How well do first-principles methods describe Ba3Sn2S7 (P21/c)?

### Volume
| source | value | notes |
|---|---|---|
| measured | 28.70 Å³/atom | diffraction |
| r2SCAN+rVV10 | 28.77 Å³/atom | calculated |

### Density
| source | value | notes |
|---|---|---|
| measured | 4.21 g/cm³ | monoclinic, calculated from lattice parameters, X-ray |
| r2SCAN+rVV10 | 4.2 g/cm³ | calculated |